{"formula": "trigonal AcSiBO5", "sg": "P3_121", "xc": "r²SCAN", "electrons per atom (filled shells, Ac 6d)": 1.0, "band centre from the valence band top (filled shells, Ac 6d) [eV]": -2.84, "electrons per atom (filled shells, Ac 5f)": 0.4, "band centre from the valence band top (filled shells, Ac 5f) [eV]": -2.28, "electrons per atom (filled shells, Si 3p)": 0.9, "band centre from the valence band top (filled shells, Si 3p) [eV]": -4.20}
{"formula": "tetragonal ZnNb14Ta", "sg": "P4/mmm", "xc": "r²SCAN", "states at the Fermi level per eV per atom of its element (Ta 5d)": 0.81, "states at the Fermi level per eV per atom of its element (Nb 4d)": 1.03, "states at the Fermi level per eV per atom of its element (Zn 3d)": 0.037}
{"formula": "triclinic C21H16NOP", "sg": "P-1", "xc": "r2SCAN+rVV10", "calculated band gap [eV]": 2.64}
{"formula": "cubic GaFe4Sb12", "sg": "Im-3", "xc": "r²SCAN", "highest NQR line (Sb) [MHz]": 70.4}
{"formula": "triclinic VSn2TlBr8", "sg": "P-1", "xc": "r2SCAN+U+rVV10", "electrons per atom (filled shells, Tl 6s)": 2.0, "band centre from the valence band top (filled shells, Tl 6s) [eV]": -3.88, "electrons per atom (filled shells, Tl 6p)": 0.8, "electrons per atom (filled shells, Sn 5s)": 1.9, "band centre from the valence band top (filled shells, Sn 5s) [eV]": -4.93, "electrons per atom (filled shells, Sn 5p)": 1.5}
{"formula": "W2MoTe4Se2", "sg": "P3m1", "xc": "r2SCAN shifted to the HSE06 gap+SOC", "refractive index at 589 nm (across c)": 4.48, "refractive index at 589 nm (along c)": 3.58}
{"formula": "rhombohedral Ce2H4S", "sg": "R-3m", "xc": "r²SCAN", "magnetisation [T]": 0.24}
{"formula": "pyrite-type magnesium ditelluride", "xc": "GW (G0W0@r2SCAN)", "calculated band gap [eV]": 2.16}
{"formula": "tetragonal Ru3FeLa4As4O4", "sg": "P-42m", "xc": "r²SCAN", "states at the Fermi level [per eV per atom]": 0.16}
{"formula": "monoclinic silver tetrafluoroaurate (AgAuF4)", "sg": "C2/c", "xc": "r2SCAN+rVV10", "volume [Å³ per atom]": 13.5, "measured": "AgAuF4 (I4/mcm): volume 15.12 Å³/atom (diffraction)"}
{"formula": "Ti3NbO8", "sg": "C2/m", "xc": "HSE06", "calculated least direct gap [eV]": 1.10}
{"formula": "tetragonal Mn2O2Se", "sg": "I4/mmm", "xc": "r²SCAN", "interband ε2 (3 eV)": 2.1, "interband ε2 (5 eV)": 3.4}